Task: estimate the GFN1-xTB (tight binding) result for HfSi₆C₇ [R3m, rhombohedral].
Answer: theoretical band gap 1.42 eV

Q: What does SevenNet-l3i5 (machine-learned potential) give for CuGa₅Se₈ [F-43m, cubic]?
A: The lowest optical phonon at the zone centre (negative if imaginary) is 24.56 cm⁻¹.

Task: estimate the r2SCAN result for Rb₂LaV₂O₇ [P-1, triclinic].
Answer: largest spin moment on one atom 0.910 μB

Task: estimate the PBEsol result for Na4SnO4 [P-1] (-1.5% uniaxial strain along [001]).
Answer: energy relative to the unstrained cell 0.561 meV/atom and uniaxial stress, positive in tension -0.799 GPa

Q: What does PBEsol give for CdZn₃Se₃Te [Cm, monoclinic]?
A: The shortest distance from Se to its first shell of neighbours is 2.466 Å and the longest distance from Se to its first shell of neighbours is 2.602 Å.

Q: What does AM05 give for K2TaNbO6 [P4/mmm]?
A: The theoretical smallest direct gap is 1.968 eV.

Experimentally, ZrGeO4 (I41/a) has a volume of 10.41 Å³/atom (diffraction).
Q: What does rigid-ion Morse (force field) give for zirconium orthogermanate [P-4m2, tetragonal]?
A: The volume is 10.9 Å³/atom.

Q: What does r2SCAN+D3(BJ) give for HfPtS₂Se₂ [P3m1, trigonal]?
A: The hole mass (harmonic mean over directions) is 1.490 m_e.

In experiments on CdS (F-43m), the volume is 24.81 Å³/atom (diffraction).
Task: estimate the r2SCAN result for CdS [P63mc].
Answer: volume 25.5 Å³/atom

Task: estimate the LDA result for defect chalcopyrite ZnGa2Se4 [I-4].
Answer: volume 22.9 Å³/atom

Q: What does PET-MAD-S 1.6 (machine-learned potential) give for B2 MgSc [Pm-3m] (-0.8% uniaxial strain along [110])?
A: The energy relative to the unstrained cell is 0.360 meV/atom and the uniaxial stress, positive in tension is -0.619 GPa.

Experimentally, unstrained YAsO4 (I41/amd) has a volume of 12.40 Å³/atom (diffraction).
Q: What does PET-MAD-S 1.6+D3(BJ) (machine-learned potential) give for zircon-type yttrium orthoarsenate [I4₁/amd, tetragonal] (uniaxial strain ∥ [100]: -0.8%)?
A: The volume is 12.9 Å³/atom.

Q: What does PBE give for PdNiGeSi [P4mm, tetragonal]?
A: The formation energy is -0.29 eV/atom.

Task: estimate the LDA result for InHgB₂C₂ [P-3m1, trigonal] (remark: doubtful: it includes the strain energy of another functional's geometry).
Answer: formation energy 0.47 eV/atom

Q: What does PBEsol give for Ru₃Ir₅ [Amm2, orthorhombic] (biaxial ε∥ = +2.4%, (001) plane)?
A: The theoretical band gap is 0.00 eV.

Task: estimate the MACE-MPA-0 (machine-learned potential) result for MnNiB2P2 [Pm] (-1.2% biaxial strain in the (010) plane).
Answer: energy relative to the unstrained cell 2.627 meV/atom and mean in-plane stress, positive in tension -3.377 GPa

Q: What does PBE give for Zn2InGaAl2O8 [Pm]?
A: The volume is 11.1 Å³/atom.

Task: estimate the PET-OMAD-S (machine-learned potential) result for LiBe₂PbGe [P4/nmm, tetragonal].
Answer: formation energy 0.15 eV/atom

Q: What does MACE-MPA-0 (machine-learned potential) give for LuDyFe₄ [F-43m, cubic]?
A: The longitudinal speed of sound in a polycrystal is 4.002 km/s, the transverse speed of sound in a polycrystal is 2.038 km/s and the elastic Debye temperature is 271.0 K.

Q: What does PBEsol give for Ni₂GeSi [P2₁, monoclinic] (biaxial ε∥ = -2.4%, (001) plane)?
A: The density of states within about 0.2 eV of the Fermi level is 0.374 states/eV per atom, the energy relative to the unstrained cell is 6.115 meV/atom and the mean in-plane stress, positive in tension is -3.333 GPa.

As measured, MgPd (Pm-3m) has a volume of 15.78 Å³/atom (diffraction).
Task: estimate the r2SCAN result for CsCl-type MgPd [Pm-3m].
Answer: volume 15.7 Å³/atom

Experimentally, CaIrO3 (Cmcm) at ambient pressure has a volume of 11.34 Å³/atom (diffraction).
Q: What does PET-OMat-S (machine-learned potential) give for calcium iridate [Cmcm, orthorhombic] (at a pressure of 12 GPa)?
A: The volume is 10.9 Å³/atom.

As measured, unstrained LiCl (Fm-3m) has a band gap of 9.33 eV.
Q: What does GW (G₀W₀@LDA) give for rock salt lithium chloride (biaxial ε∥ = -1%, (001) plane)?
A: The theoretical band gap is 9.24 eV.

Task: estimate the PBE+D3(BJ) result for VNb₃S₄Se₄ [P-3m1, trigonal].
Answer: lattice constant a 3.343 Å, lattice constant c 23.55 Å, density 5.638 g/cm³, mean distance to the nearest neighbour 2.491 Å, shortest distance from Se to its first shell of neighbours 2.481 Å and longest distance from Se to its first shell of neighbours 2.591 Å

Q: What does PBEsol+D3(BJ) give for white tin (elemental tin) (at a pressure of 1 GPa)?
A: The density of states within about 0.2 eV of the Fermi level is 0.456 states/eV per atom and the mean Fermi velocity is 13.09 10⁵ m/s.

Q: What does r2SCAN give for WC [P63mc] (+2% biaxial strain in the (0001) plane)?
A: The density of states within about 0.2 eV of the Fermi level is 0.418 states/eV per atom, the energy relative to the unstrained cell is 4.998 meV/atom and the mean in-plane stress, positive in tension is 3.123 GPa.

Task: estimate the MS2 result for TiNbCSi [R3m, rhombohedral].
Answer: volume 13.5 Å³/atom

Task: estimate the PBEsol result for Sn3GeO8 [Pmmm] (-1% biaxial strain in the (001) plane).
Answer: lattice constant a 3.111 Å, lattice constant b 6.542 Å, lattice constant c 6.695 Å, density 6.786 g/cm³, mean distance to the nearest neighbour 1.983 Å and shortest distance from Ge to its first shell of neighbours 1.914 Å

Task: estimate the BLYP result for 4H-germanium (biaxial ε∥ = +3%, (0001) plane).
Answer: energy relative to the unstrained cell 16.32 meV/atom and mean in-plane stress, positive in tension 3.232 GPa

Q: What does SevenNet-0 (machine-learned potential) give for W₃MoO₁₂ [P4/mmm, tetragonal]?
A: The shear modulus (Hill average) is 112.2 GPa, the Young's modulus (Hill average) is 287.1 GPa, the elastic constant C11 is 564.3 GPa, the elastic constant C12 is 40.35 GPa, the elastic constant C13 is 42.74 GPa and the elastic constant C33 is 570.6 GPa.

Task: estimate the PBEsol result for InGa₄P₅ [R3m, rhombohedral] (at a pressure of 1.5 GPa).
Answer: lattice constant a 3.881 Å, lattice constant c 47.74 Å, density 4.388 g/cm³, mean distance to the nearest neighbour 2.354 Å, shortest distance from P to its first shell of neighbours 2.329 Å and longest distance from P to its first shell of neighbours 2.520 Å

Q: What does LDA give for Ni₂H [R-3m, rhombohedral]?
A: The net magnetic moment is 0.12 μB/atom.